Calculated properties

[r2SCAN] tetragonal RbCs2NbO4 (I-42m): formation enthalpy = -2.31 eV/atom
[LDA] cubic ZrFe4Au (F-43m): formation enthalpy = -0.25 eV/atom
[PBEsol] tetragonal CaPdIn5 (P4/mmm): formation enthalpy = -0.41 eV/atom
[PBEsol] orthorhombic HfTi2IrAu2Al3 (Amm2): formation enthalpy = -0.66 eV/atom
[PBEsol] tetragonal Zn3Sc2Os (P4/mmm): formation enthalpy = -0.29 eV/atom
[TM] rhombohedral Ge3Si11 (R3m) (remark: doubtful: it includes the strain energy of another functional's geometry): formation enthalpy = 0.01 eV/atom
[PBEsol] tetragonal BaHgGa2Al (I-4m2): formation enthalpy = -0.43 eV/atom
[rVV10] orthorhombic SnPbSeTe (Pmn21): formation enthalpy = -0.39 eV/atom
[SevenNet-l3i5 (machine-learned potential)] KSmTe2 (R-3m): formation enthalpy = -1.44 eV/atom
[r²SCAN+SOC] monoclinic BaN2 (C2/c): formation enthalpy = -0.66 eV/atom [measured: formation enthalpy -41 kcal/mol (298 K)]
[SevenNet-0+D3(BJ) (machine-learned potential)] monoclinic ordered GaTa0.5Nb0.5O4 (Cm): formation enthalpy = -2.39 eV/atom
[PBEsol+SOC] monoclinic FrAgCu2Se2 (C2/m) (remark: doubtful: it includes the strain energy of another functional's geometry): formation enthalpy = -0.36 eV/atom
[r2SCAN] monoclinic ordered Ba0.5Sr1.5PtI (Pm): formation enthalpy = -1.29 eV/atom
[OFR2] tetragonal BaAg3Ga (I4mm): formation enthalpy = -0.23 eV/atom
[HSE06] RbVCl6 (F-43m): formation enthalpy = -1.31 eV/atom
[r²SCAN+D3(BJ)] monoclinic Na2YScSe2S2 (P2/m) (remark: doubtful: it includes the strain energy of another functional's geometry): formation enthalpy = -2.05 eV/atom
[WC] orthorhombic MgY3N (Pmmm) (remark: doubtful: it includes the strain energy of another functional's geometry): formation enthalpy = -0.75 eV/atom
[PBEsol] trigonal Pt2AgGa2 (P-3m1): formation enthalpy = -0.39 eV/atom
[HSE06] hexagonal YRuAl (P-6m2) (remark: doubtful: it includes the strain energy of another functional's geometry): formation enthalpy = -0.52 eV/atom
[PBEsol] cubic Zn2TiO4 (Fd-3m): formation enthalpy = -2.15 eV/atom [measured: formation enthalpy -1652.1 kJ/mol (spinel, 298.15 K)]
[r²SCAN+SOC] tetragonal Ag2CdSiS4 (I-42m): formation enthalpy = -0.58 eV/atom
[TM] tetragonal SrCu2O2 (I41/amd) (remark: doubtful: it includes the strain energy of another functional's geometry): formation enthalpy = -1.37 eV/atom
[PBEsol] PdNiSi2 (P4/mmm) (remark: doubtful: it relaxed to a cell whose proportions differ from the given one's by over 8%): formation enthalpy = -0.35 eV/atom
[LDA] tetragonal ordered InP0.6As0.4 (I-4m2): formation enthalpy = -0.21 eV/atom
[PET-OMat-S (machine-learned potential)] NbW3RuC5 (P3m1): formation enthalpy = -0.03 eV/atom
[PBEsol] orthorhombic FePt (Pmma): formation enthalpy = -0.19 eV/atom [measured: FePt (P4/mmm): formation enthalpy -45.9 kJ/mol (give or take 0.02)]
[optPBE-vdW] cubic ScNbRh4 (F-43m): formation enthalpy = -0.40 eV/atom
[SCAN] Pd2InMg (Fm-3m): formation enthalpy = -0.72 eV/atom
[PET-OMat-S+D3(BJ) (machine-learned potential)] cubic Cs2Se (Fm-3m): formation enthalpy = -1.11 eV/atom
[PBEsol] tetragonal ordered Hf0.5Ti2.5Fe2Ni (I4/mmm): formation enthalpy = -0.39 eV/atom
[mBEEF] HfZr2SSe5 (P3m1) (remark: doubtful: it includes the strain energy of another functional's geometry): formation enthalpy = -1.47 eV/atom
[TM] tetragonal Y2NBi (P4/nmm): formation enthalpy = -1.37 eV/atom